DFT results

## CuCoS4 [P21/c], (001) surface
r2SCAN meta-GGA results
E_surf: 0.4 J/m^2

## monoclinic BiTeO4 [Cc, monoclinic]
DFT (PBEsol) results
ρ_calc: 7.96 g/cm³
formation energy with respect to competing phases: -20 meV per atom

## scheelite-type BaMoO4 [I41/a]
HSE06 hybrid DFT results
computed smallest direct band-gap energy E_g,dir: 5.59 eV
computed energy gap including spin-orbit interaction: 5.58 eV
lab value: optical gap = 4.3 eV (scheelite, powder, solid-state synthesis at 900 C, crystallite size 154 nm, UV-Vis absorption), optical gap = 4.43 eV (at an unstated temperature, by optical absorption, on a single crystal)

## tetragonal La2Mn3IrSi4 [P-4m2, tetragonal]
r2SCAN meta-GGA results
largest atomic magnetic moment: 3.59 μB
saturation magnetization: 0.23 T
magnitude of the spin polarization at the Fermi level: 24 %
lowest energy among non-FM spin configurations, referenced to FM: -117 meV per magnetic atom

## tetragonal Nb9Co4Ge [I4/mcm, tetragonal]
r2SCAN meta-GGA results
degree of cancellation of the positive thermal expansivity contribution by negative-γ phonon modes at T = 300 K (r2SCAN meta-GGA): 0.00 %
mean linear thermal expansion coefficient at 300 K within the full quasi-harmonic approximation (r2SCAN): 7.9 ppm/°C

## trigonal Bi4SnTe7 [P-3m1, trigonal]
optB86b-vdW results
ρ_calc: 7.47 g/cm³
formation energy with respect to competing phases: 0 meV per atom

## orthorhombic Al5As3Se3 [Pmm2, orthorhombic]
HSE06 hybrid DFT results
computed smallest direct band-gap energy E_g,dir: 2.08 eV
computed energy gap including spin-orbit interaction: 2.07 eV
ρ_calc: 3.72 g/cm³
formation energy with respect to competing phases: 14 meV per atom

## trigonal YCu2ScTe4 [P3m1, trigonal], temperature: 300, bands: hse06, carriers: holes, doping: 19
r2SCAN's bands fitted to HSE06's (with spin-orbit coupling) results
band-gap energy of the bands employed, from HSE06 with spin-orbit coupling (SOC): 0.69 eV

## rhombohedral Sr6YAl(BO3)6 [R-3, rhombohedral]
r2SCAN meta-GGA results
magnetic moment per atom: 0.0 Bohr magnetons per atom

## tetragonal Mg2ZrCu [P4/nmm, tetragonal]
r2SCAN meta-GGA results
heat of formation: -0.1 eV atom⁻¹

## triclinic Ag2HgSnTeSe3 [P1, triclinic]
HSE06 with spin-orbit coupling results
bandgap calculated using HSE06 with SOC: 0.30 eV
spin-orbit split-off energy Δ_SO (HSE06): 0.417 eV
VB-edge spin splitting Δ_v from HSE06: 29 meV
linear spin-splitting coefficient at the valence band maximum (HSE06): 1.56 eV Å
Rashba contribution to the spin texture at the valence band edge (HSE06): 53 %
HSE06 share of the spin texture along one axis near the VBM: 100 %

## CuGa2AsS2 [I-4m2], (001) surface
r2SCAN meta-GGA results
E_surf: 0.4 J/m^2

## monoclinic Ag2CdSiSeS3 [Cm, monoclinic]
r2SCAN meta-GGA results
r2SCAN high-frequency relative permittivity: 6.20

## (011)-oriented orthorhombic Y2Rh3Ga5 surface [Ibam, orthorhombic]
r2SCAN meta-GGA results
E_surf: 1.5 J/m^2

## (130)-oriented monoclinic BaRh2Si9 surface [C2/c, monoclinic]
r2SCAN meta-GGA results
E_surf: 1.2 J/m^2

## delafossite AgScO2 [R-3m, rhombohedral]
r2SCAN meta-GGA results
ρ_calc: 5.57 g/cm³
formation energy with respect to competing phases: -32 meV per atom
E_coh: 5.64 eV atom⁻¹

## monoclinic Ca2LaTaO6 [Pc, monoclinic]
MPB, on r2SCAN with the gap of HSE06 results
lower wavelength bound of a waveguide's anomalous-dispersion regime: 583 nm

## trigonal lutetium oxysulfide (Lu2O2S) [P-3m1, trigonal]
r2SCAN meta-GGA results
electron density-of-states effective mass: 1.16 m_e
density of states effective mass of holes m_dh: 2.95 m_e
smallest splitting between the lowest and next conduction bands near the conduction band minimum: 1.48 eV
minimum directional electron effective mass: 0.62 m_e
heaviest principal electron mass: 0.78 m_e
energy separation between the CBM and the opposite-spin conduction band edge: 0.00 eV

## triclinic AuI2 [P-1, triclinic]
r2SCAN+rVV10 results
volume: 34 Å³/atom

## hexagonal scandium aluminate (ScAlO3) [P63cm, hexagonal]
r2SCAN meta-GGA results
computed energy gap: 5.2 eV

## Ba3SrTa2O9 [P63/m], (10-13) surface
r2SCAN meta-GGA results
remark: may be polar
E_surf: 1.0 J/m^2

## Ti4CoAg [P4/mmm]
r2SCAN meta-GGA results
volume: 16 Å³/atom

## monoclinic Sb2Cl7F3 [C2, monoclinic]
r2SCAN+D4 results
computed energy gap: 2.2 eV

## monoclinic Fe3NiP4 [Pm, monoclinic]
r2SCAN, harmonic results
maximum phonon frequency (r2SCAN): 446 1/cm
r2SCAN frequency of the softest cell-doubling mode (imaginary shown as negative): 116 1/cm
ω_upper/ω_lower of the lowest phonon gap (r2SCAN, 1 if none): 1
r2SCAN harmonic volumetric specific heat at 298 K: 3.061 MJ/(m³·K)

## ZnTiNb2O8 [C2/c], gap: G0W0
G₀W₀@r2SCAN results
computed smallest direct gap from G₀W₀, neglecting the electron–hole interaction: 4.78 eV

## orthorhombic Ca3In2O6 [Pmc21, orthorhombic]
HSE06 hybrid DFT results
computed smallest direct band-gap energy E_g,dir: 3.81 eV
computed energy gap including spin-orbit interaction: 3.81 eV

## orthorhombic K2MnSe2 [Ibam, orthorhombic]
r2SCAN+rVV10 results
computed energy gap: 2.6 eV

## chalcopyrite silver gallium telluride
r2SCAN with the gap of HSE06, with independent particles results
k_film(365 nm): 1.18
n (film, λ = 365 nm): 3.03

## RhSbAs [P21/c], (11-1) surface
r2SCAN+rVV10 results
E_surf: 1.5 J/m^2

## orthorhombic Ho4BS3 [Cmmm, orthorhombic]
r2SCAN meta-GGA results
λ_ep⟨(ħω)²⟩ in r²SCAN, including any correction for spin–orbit coupling: 234 meV²
r2SCAN logarithmically averaged phonon energy ħω_log, with the spin-orbit coupling correction if any: 20.3 meV

## tetragonal Cd5OS4 [I-4m2, tetragonal]
r2SCAN meta-GGA results
volume: 23 Å³/atom

## Mn3As [Cmcm], double counting: fixed, bands: r2scan, kelvin: 600
r2SCAN+DMFT at 600 K with a fixed double counting results
relative change in ρ at one-tenth of the assumed scattering rate: 0.00 %
paramagnetic PF (DMFT, 600 K): 0.0 μW/(cm K²)
electronic thermal conductivity κ_e in the paramagnetic state at 600 K from DMFT: 7.7 W/m·K